Calculated properties

revPBE+D3(BJ) gives triclinic Li16SBr11Cl4 [P1, #1] a largest spin moment on one atom of 0.536 μB.

rev-vdW-DF2 gives rock-salt HfN [Fm-3m] a density of states within about 0.4 eV of the Fermi level of 0.298 states/eV per atom.

PBE+D3(BJ) predicts that zinc-blende CdSe [F-43m] has a computed band gap of 0.6 eV. As measured, CdSe (F-43m) has a band gap of 1.7 eV (sphalerite, 300 K, direct).

LDA gives the (11-20) surface of YScIn2N4 [R-3m] (6.7 Å film) an electron affinity of 4.1 eV.

PET-OMat-S (machine-learned potential) gives monoclinic ordered Hf0.5Zr0.5N [P2/m, #10] a shear modulus (Hill average) of 132.9 GPa, a Young's modulus (Hill average) of 337.4 GPa, a highest zone-centre vibration of the computed cell of 507.9 cm⁻¹, a Poisson's ratio (Hill average) of 0.270, a longitudinal speed of sound in a polycrystal of 6.368 km/s and a transverse speed of sound in a polycrystal of 3.577 km/s.

PET-OMat-S+D3(BJ) (machine-learned potential) gives monoclinic In4Al2Se3S3 [Cm, #8] a bulk modulus of 30 GPa.

PBE predicts that a (10-10)-oriented surface of 4H-silicon carbide [P63mc, #186] (d_slab = 10.7 Å, hydrogen termination) has a distance between the film's outermost nuclei other than H of 9.820 Å and a shortest distance between two atoms other than H of 1.887 Å.

r2SCAN+rVV10 predicts that W3GeSi5 [Fmm2] has a density of states within about 0.2 eV of the Fermi level of 0.076 states/eV per atom.

HSE06 predicts that a (110)-oriented surface of α-copper indium diselenide (4.1 Å thick) has a computed band gap of 2.3 eV. In experiments on bulk CuInSe2 (chalcopyrite, I-42d), the band gap is 1.01 eV (quoted experimental gap-composition relation).

PBEsol predicts that F incorporated on the O sublattice (site 1 of 4) in monoclinic ordered Zr0.5Ti0.5O2 [C2/m, #12] (site fraction 1/24) has a substitution energy of 0.3 eV.

PBEsol predicts that a (10-10)-oriented surface of trigonal potassium hexafluorogermanate (9.7 Å thick) has a mean distance to the nearest neighbour of 2.017 Å, a distance between the film's outermost nuclei of 7.902 Å and a shortest distance between two atoms of 1.799 Å.

PBEsol predicts that InAl [Pm] has a volume of 21 Å³/atom.

PBE gives the neutral B interstitial in hexagonal WVN2 [P63/mmc, #194] (32 atoms per supercell) a largest shift of a host atom of 0.119 Å.

r²SCAN gives Cu incorporated on the Pt sublattice in trigonal CoPtNi [P3m1, #156] (site fraction 1/9) (remark: doubtful: it includes the strain energy of another functional's geometry) a substitution energy of 0.2 eV.

r²SCAN gives a neutral Sn vacancy in hexagonal La5Sn3 [P63/mcm, #193] (supercell of 32 atoms, under lanthanum-rich conditions) a formation energy of 1.1 eV.

PBEsol predicts that a (0001)-oriented surface of hexagonal Nb3Te4 [P63/m, #176] (5.4 Å thick) has a work function of 4.5 eV.

PBE predicts that the (010) surface of WMoGe2Si2 [Cmmm] (4.0 Å film) has a mean distance to the nearest neighbour of 2.564 Å, a distance between the film's outermost nuclei of 2.707 Å and a shortest distance between two atoms of 2.394 Å.

RPBE predicts that tetragonal CsKH2F4 [I422, #97] has a formation energy of -2.4 eV/atom.

revPBE gives rhombohedral Li2AuAgCd4 [R3m, #160] a density of states within about 0.4 eV of the Fermi level of 0.310 states/eV per atom.

SevenNet-0 (machine-learned potential) predicts that Nb2O5 [Cmcm] has a volume of 15 Å³/atom. In experiments on Nb2O5 (C2/c), the volume is 11.91 Å³/atom (diffraction).

PBE+D2 gives an atomically thin sheet of 3R-MoSSe (3-layer stack) a computed smallest direct gap of 0.566 eV.

PET-OMAD-S (machine-learned potential) predicts that WGeSi [C2/m] has a bulk modulus of 200 GPa.

r²SCAN gives hexagonal MgTe (magnesium telluride) [P6422, #181] a lattice constant a of 4.445 Å, a lattice constant c of 10.50 Å, a density of 4.210 g/cm³, a mean distance to the nearest neighbour of 2.829 Å and a shortest distance between two atoms of 2.829 Å. As measured, MgTe (wurtzite, P63mc) has a density of 3.85 g/cm³.

PBE gives a (100)-oriented surface of orthorhombic BaS2 (barium disulfide) [Cmmm, #65] (10.8 Å thick) a work function of 3.3 eV.

r²SCAN predicts that tetragonal PdNiGe [P4/nmm, #129] has a formation energy of -0.4 eV/atom.

PBEsol predicts that Ga incorporated on the Zn sublattice in orthorhombic MgZnSiO4 [I212121, #24] (site fraction 1/4) (remark: doubtful) has a net spin moment of the cell of 0.258 μB and a largest spin moment on one atom of 0.056 μB.

LDA predicts that a (100)-oriented surface of orthorhombic NiZnAs2Te2 [Pmn21, #31] (8.7 Å thick) has a density of states within about 0.2 eV of the Fermi level of 0.272 states/eV per atom.

PBE predicts that L12 Ag3Au has a volume of 18 Å³/atom.

PBEsol predicts that Ag incorporated on the Pt sublattice in monoclinic MnPt2Ni9 [P2/m, #10] (site fraction 1/4) has a density of states within about 0.4 eV of the Fermi level of 1.329 states/eV per atom, a spin polarisation near the Fermi level of -35.22 %, a net spin moment of the cell of 18.13 μB and a largest spin moment on one atom of 3.097 μB.

PBE predicts that a (110)-cut slab of NiFe (~10 Å thick) has a work function of 4.6 eV.

r²SCAN gives Ga substituting for Pt (next to 3 S and 3 Te) in Pt2S2SeTe [P3m1] (25% Ga) (remark: doubtful: the average over energy may be far from the value at the Fermi level itself, and can even change the other way) a density of states within about 0.4 eV of the Fermi level of 0.214 states/eV per atom.

PET-OMat-S (machine-learned potential) gives orthorhombic CsKTe3 [Cmc21, #36] a volume of 44 Å³/atom.